[Meep, on r2SCAN with the gap of HSE06] Bi5O7(NO3) (P2_1/c): polarization extinction ratio (PER) of the wire grid at 365 nm = 0.1 dB, WGP transmittance at 365 nm = 96 %
[r2SCAN, for the best-conducting or the mean polarisation] YSi2 (P6/mmm): lowest plasmon energy ħω_p (highest-conductivity or averaged polarization) = 15.88 eV
[r2SCAN] Nb2VCo3(10-10) surface (P6_3/mmc): specific surface energy = 2.9 J/m2
[HSE06] MnI2·2H2O (C2/m): calculated E_g (direct) = 4.06 eV
[r2SCAN] Fe3Rh5 (Cmmm): G = 82 GPa, Young's modulus E = 219 GPa
[strained cells' levels (r2SCAN, without spin-orbit coupling)] RbSbBrF3 (P-1): DP constant for holes = 1.1 eV
[r2SCAN] NiSbSe (P213), (211) surface, no spin: specific surface energy = 0.7 J/m2
[HSE06] Sr2NiMoO6 (I4/m): phonon mean free path at 50% cumulative lattice thermal conductivity at 300 K (BTE, HSE06) = 2.3 nm, relative contribution of four-phonon processes to the scattering of heat-carrying modes at 300 K, from the Boltzmann transport equation with HSE06 = 19.4 %
[HSE06] CuTaS3 (Pnma): calculated bandgap = 1.1 eV [expt.: band gap 1.24 eV (photoluminescence)]
[r2SCAN+U] TbCrO4 (I41/amd): incompressibility = 141 GPa
[r2SCAN] AlSiCN(010) surface (Pca2_1): specific surface energy = 2.3 J/m2
[r2SCAN+rVV10] BaAg2SnS4 (I222): LTC in the direction of easiest heat flow at 300 K from the phonon Boltzmann equation at the r2SCAN level = 1.02 W/m-K